DFT results

Within TPSS, cubic Cl6Cs2InLi (Fm-3m, No. 225) (under 1 GPa) is found to have a volume per atom of 27.2 A^3/atom. Experimentally, Cl6Cs2InLi (R-3m) at ambient pressure has a volume of 28.02 Å³/atom (diffraction). D019 Fe3Sn (P63/mmc) (-2.4% biaxial strain in the (0001) plane) was studied in MACE-MPA-0 (machine-learned potential), where its volume per atom equals 13.7 A^3/atom. Experimentally, unstrained Fe3Sn (P63/mmc) has a volume of 13.98 Å³/atom (diffraction). tetragonal LaMg4Zn (P4/mmm, No. 123) was studied in HSE, where its volume per atom equals 23.9 A^3/atom. Within PET-OMAD-S (machine-learned potential), tetragonal C5Ti4W (I4/m, No. 87) is found to have a volume per atom of 9.9 A^3/atom. Within SevenNet-l3i5 (machine-learned potential), orthorhombic Al3InN4 (Pmm2, No. 25) is found to have a volume per atom of 11.8 A^3/atom. K2NiF4-type Rb2ZnF4 (I4/mmm) was studied in PBE0, where its volume per atom equals 17.1 A^3/atom. Within GGA-PBEsol, orthorhombic Ge2PbSn (Pmc21, No. 26) (biaxial ε∥ = +0.8%, (001) plane) is found to have a volume per atom of 30.4 A^3/atom. orthorhombic La2NiSn3 (Pmm2, No. 25) was studied in r2SCAN+rVV10, where its volume per atom equals 26.7 A^3/atom. tetragonal HfS (hafnium monosulfide) (I41md, No. 109) was studied in r²SCAN, where its volume per atom equals 17.1 A^3/atom. Within r²SCAN, tetragonal Cd2GeSiSr2 (P4mm, No. 99) is found to have a volume per atom of 26.1 A^3/atom. Within MACE-MPA-0 (machine-learned potential), orthorhombic Li3Se2Te2V (Cmm2, No. 35) is found to have a volume per atom of 33.3 A^3/atom. Within HSE, trigonal MoV5 (P-3m1, No. 164) is found to have a volume per atom of 13.4 A^3/atom. Within HSE, rhombohedral CuGe4Ni (R-3m, No. 166) is found to have a volume per atom of 16.1 A^3/atom. Within r²SCAN, hexagonal MgS3Zn2 (P63mc, No. 186) is found to have a volume per atom of 20.6 A^3/atom. Y2AgGe (Amm2) was studied in HSE, where its volume per atom equals 24.3 A^3/atom. Within r2SCAN+D3(BJ), As2Se3 (P-3m1) (+1.6% biaxial strain in the (0001) plane) is found to have a volume per atom of 23.7 A^3/atom. When unstrained As2Se3 (P21/c) is measured, the volume is 25.62 Å³/atom (diffraction). tetragonal CsNaO4Os (I-4, No. 82) was studied in PET-OMat-S (machine-learned potential), where its volume per atom equals 24.6 A^3/atom. cubic AuTiZn2 (Fm-3m, No. 225) was studied in SCAN+rVV10, where its volume per atom equals 14.6 A^3/atom. Within r2SCAN+SOC, orthorhombic BaCaGe6Ir2 (Amm2, No. 38) (under 3 GPa) is found to have a volume per atom of 19.8 A^3/atom. cubic Ba4O3 (P-43m, No. 215) was studied in GGA-PBEsol, where its volume per atom equals 31.1 A^3/atom. Within GGA-PBEsol, orthorhombic O4Pb2Ti3Zr (Amm2, No. 38) (remark: doubtful) is found to have a volume per atom of 14.8 A^3/atom. cubic HfPd4Zr (F-43m, No. 216) was studied in r²SCAN, where its volume per atom equals 17.1 A^3/atom. Within HSE06+D3(BJ), Se4I4Br3Cl (P1) is found to have a volume per atom of 34.7 A^3/atom. Within GAM, cubic Cs2Te (cesium telluride) (Fm-3m, No. 225) is found to have a volume per atom of 64.3 A^3/atom.